Simulation summary

PBEsol+D3(BJ) gives brucite MgH2O2 [P-3m1] (at 3 GPa) an atomic volume of 7.3 Å³ per atom. In experiments on MgH2O2 (P-3m1) at ambient pressure, the volume is 8.15 Å³/atom (diffraction).